First-principles data

According to DFT-HSE06, trigonal CdZn₂O₃ (P31m, no. 157) has a calculated smallest valence-to-conduction band gap at the same k-point of 1.774 eV.
At the CAM-B3LYP level, orthorhombic Bi₂WO₆ (Aea2, no. 41) (-2.25% axial strain in the [010] direction) shows a calculated smallest valence-to-conduction band gap at the same k-point of 6.233 eV.
According to DD-r²SCANH, tetragonal AgLiIn₂Se₄ (I-4, no. 82) has a calculated smallest valence-to-conduction band gap at the same k-point of 2.140 eV.
According to DD-r²SCANH, monoclinic Ga₂Te₂BrI (Cm, no. 8) (constrained to the Al₂Te₂BrI lattice) has a calculated smallest valence-to-conduction band gap at the same k-point of 2.430 eV.
According to DFT-PBEsol, rhombohedral KN₃ (R-3m, no. 166) has a calculated smallest valence-to-conduction band gap at the same k-point of 4.554 eV.
At the DD-r²SCANH level, monoclinic PdTeO₃ (P2₁/m, no. 11) (biaxially strained by -1% in the (001) plane) shows a calculated smallest valence-to-conduction band gap at the same k-point of 2.533 eV.
According to rev-vdW-DF2, rhombohedral BS (R3m, no. 160) has a calculated smallest valence-to-conduction band gap at the same k-point of 3.143 eV.
According to DD-RSH-CAM, ScSeF (C2/m) (on the lattice of InSeF) has a calculated smallest valence-to-conduction band gap at the same k-point of 4.464 eV.
At the DFT (LDA) level, fluorite-type SrCl2 (Fm-3m) (-4.5% biaxial strain in the (001) plane) shows a calculated smallest valence-to-conduction band gap at the same k-point of 4.769 eV. Experimentally, unstrained SrCl2 (Fm-3m) has a band gap of 7.5 eV (Cl K and L2).
At the DFT-r2SCAN level, monoclinic CaMg₃Se₄ (Cm, no. 8) shows a calculated smallest valence-to-conduction band gap at the same k-point of 3.194 eV.
At the B1WC level, trigonal Na₃ClF₂ (P-3m1, no. 164) shows a calculated smallest valence-to-conduction band gap at the same k-point of 5.297 eV.
According to HSE12+SOC, tetragonal Au₂InAlTe₄ (I-4, no. 82) (constrained to the Ag₂InAlTe₄ lattice) has a calculated smallest valence-to-conduction band gap at the same k-point of 0.527 eV.
According to DFT-HSE06, monoclinic KAgO₂ (C2/m, no. 12) has a calculated smallest valence-to-conduction band gap at the same k-point of 3.042 eV.
At the HSE06+D3(BJ) level, monoclinic ZrSn₂S₄Se₂ (Cm, no. 8) shows a calculated smallest valence-to-conduction band gap at the same k-point of 1.598 eV, a direction-averaged hole mass mh (harmonic mean) of 0.397 m0, an arithmetic mean of the Voigt and Reuss shear moduli of 24.26 GPa, a Young's modulus (Voigt–Reuss–Hill average) of 60.75 GPa and a νH of 0.252.
At the BLYP level, OII-HfO₂ shows a calculated smallest valence-to-conduction band gap at the same k-point of 3.634 eV. When HfO2 (monoclinic, P21/c) is measured, the smallest direct gap is 5.61 eV (powder, 300 K, diffuse reflectance).
At the evGW0@r²SCAN level, MgCd3Te4 (P3m1) (on the lattice of MgZn3Te4) shows a calculated smallest valence-to-conduction band gap at the same k-point of 2.702 eV.
At the evGW@r²SCAN level, orthorhombic KBa₂SbO₅ (Immm, no. 71) (constrained to the KBa₂BiO₅ lattice) shows a calculated smallest valence-to-conduction band gap at the same k-point of 4.459 eV.
At the DFT-HSE06 level, rhombohedral CaZrN₂ (R-3m, no. 166) (biaxially strained by -0.5% in the (0001) plane) shows a calculated smallest valence-to-conduction band gap at the same k-point of 2.121 eV.
According to LC-ωPBE, ZnAl2Se4 (I-42m) has a calculated smallest valence-to-conduction band gap at the same k-point of 7.779 eV. As measured, ZnAl2Se4 (I-4) has a band gap of 3.52 eV (at 13 K, by optical spectroscopy, on a single crystal).
At the DFT-HSE06 level, tetragonal CdIn₂SiN₄ (I-42m, no. 121) shows a calculated smallest valence-to-conduction band gap at the same k-point of 2.009 eV.
According to DFT-r2SCAN, monoclinic CdHgZn₂Te₄ (Cm, no. 8) (+1% axial strain in the [100] direction) has a calculated smallest valence-to-conduction band gap at the same k-point of 0.788 eV.
According to r²SCAN+rVV10, rhombohedral CdHfO₃ (R-3, no. 148) has a calculated smallest valence-to-conduction band gap at the same k-point of 3.725 eV.
At the PBEsol+SOC level, trigonal Ac₂O₃ (P-3m1, no. 164) (at 4 gigapascals) shows a calculated smallest valence-to-conduction band gap at the same k-point of 3.642 eV.
According to DFT-HSE06, rhombohedral MgCdHg₃S₅ (R3m, no. 160) (under biaxial strain of -4.5% in the (10-10) plane, other dimensions fixed) has a calculated smallest valence-to-conduction band gap at the same k-point of 1.235 eV.
According to rSCAN, monoclinic SnGeSeTe (P2₁/m, no. 11) (+2% strain along [010], no Poisson relaxation) has a calculated smallest valence-to-conduction band gap at the same k-point of 0.669 eV.
At the vdW-DF2 level, trigonal Ba₂NH (P-3m1, no. 164) shows a calculated smallest valence-to-conduction band gap at the same k-point of 1.818 eV.
According to DFT (LDA), KB2BiO6 (R-3) (on the lattice of KB2SbO6) has a calculated smallest valence-to-conduction band gap at the same k-point of 2.360 eV.
At the DFT-PBEsol level, wurtzite AlN (biaxially strained by -2.25% in the (11-20) plane) shows a calculated smallest valence-to-conduction band gap at the same k-point of 4.231 eV. As measured, unstrained AlN (P63mc) has a band gap of 6.02 eV (298 K, direct).
According to DFT-HSE06, monoclinic Hg₂Zn₂STe₃ (Pm, no. 6) has a calculated smallest valence-to-conduction band gap at the same k-point of 0.361 eV and a direction-averaged hole mass mh (harmonic mean) of 0.124 m0.
According to r²SCAN+D4, orthorhombic Ga₂STe₂ (Imm2, no. 44) has a calculated smallest valence-to-conduction band gap at the same k-point of 1.955 eV.
At the DFT-HSE06 level, tetragonal SnGe₇ (I-42m, no. 121) (remark: doubtful) shows a calculated smallest valence-to-conduction band gap at the same k-point of 0.299 eV. In experiments on SnGe7 (alloy, Fd-3m), the band gap is 0.49 eV (film, 4 K, photoluminescence peak).
At the BEEF-vdW level, GeBi4Te7 (P-3m1) (+3% shear strain between [1-100] and [0001]) shows a calculated smallest valence-to-conduction band gap at the same k-point of 0.671 eV. Experiment gives unstrained GeBi4Te7 (layered, alternating Bi2Te3 quintuple and GeBi2Te4 septuple layers, PbBi4Te7 type, P-3m1) a band gap of 0.17 eV (single crystal, 23 K, ARPES).